Formula	Symmetry	Functional	Cell volume per atom [A^3/atom]	observed
AgInTe2	P-4m2	DFT (LDA)	32	AgInTe2 (I-42d): volume 33.02 Å³/atom (diffraction)
La3RhZn2	P4/mmm, No. 123	r2SCAN+D3(BJ)	25	-